orthorhombic Ni2AlGe3 in C2221; PBEsol; volume 14.2 Å³/atom
A15 V3Pt, bismuth-for-vanadium substitution, 1 out of 24; HISS; density of states within about 0.4 eV of the Fermi level 0.523 states/eV per atom
monoclinic Sc3In3Ga2N8 in C2/m; OFR2; calculated widest gap near the Fermi level 1.435 eV; calculated gap between filled and empty levels 1.435 eV
pilsenite (Bi4Te3) in R-3m, Au substituting for Bi (6-fold site), 1 in 16; HSE06; substitution energy 0.81 eV
In3B3P5As in P3m1, Cd substituting for In (site 2 of 3), 1 in 9; r2SCAN; substitution energy 0.20 eV
NaGdSe2 in R-3m, S substituting for Se, 7.14% S; PBEsol; lattice constant a 4.121 Å; lattice constant c 20.56 Å; mean distance from the doped site to its 6 nearest neighbours 2.886 Å; change in volume per atom -0.823 %
tetragonal HfZr3N4 in P4/mmm, (110) facet, 11.4 Å thick; LDA (remark: doubtful); density of states within about 0.2 eV of the Fermi level 0.318 states/eV per atom
trigonal Pd2Te2SeS in P3m1, ultrathin sheet, number of layers: 3; rVV10; density of states within about 0.2 eV of the Fermi level 0.432 states/eV per atom
wolframite-type NiMoO4, tellurium-for-molybdenum substitution, 1 out of 4; HISS (remark: not the ground state); calculated widest gap near the Fermi level 3.506 eV; calculated gap between filled and empty levels 3.506 eV; net spin moment of the cell 8 μB; largest spin moment on one atom 1.768 μB; vs observed: undoped NiMoO4 (P2/c): band gap = 1.7 eV (polycrystal, 295 K, optical reflectance edge)
hexagonal LaPdP in P63/mmc, (11-20) facet, 6.3 Å thick; HSE06; calculated smallest direct gap 0.375 eV
tetragonal Pt2Pd3Cu in P4/mmm; PBEsol (remark: without LO-TO splitting); highest zone-center phonon frequency 237 cm-1
Sr2Au in Pnnm; r2SCAN; density of states within about 0.2 eV of the Fermi level 0.590 states/eV per atom
orthorhombic BaSrSn2O4 in Pmm2; PBEsol (remark: doubtful); mean electronic relative permittivity 5.336; long-wavelength refractive index (mean over directions) 2.310
orthorhombic Ir29PtAl6 in Cmmm; HISS; density of states within about 0.4 eV of the Fermi level 0.556 states/eV per atom
tetragonal LaRhBN in P4/nmm, (001) facet, 14.9 Å thick; MS0 (remark: doubtful: it includes the strain energy of another functional's geometry); surface energy 0.93 J/m2
MgSc2Au4Al in R-3m, Li substituting for Mg, 1 in 4; r2SCAN; lattice constant a 4.657 Å; lattice constant c 22.81 Å; mean distance from the doped site to its 8 nearest neighbours 2.857 Å; change in volume per atom -0.627 %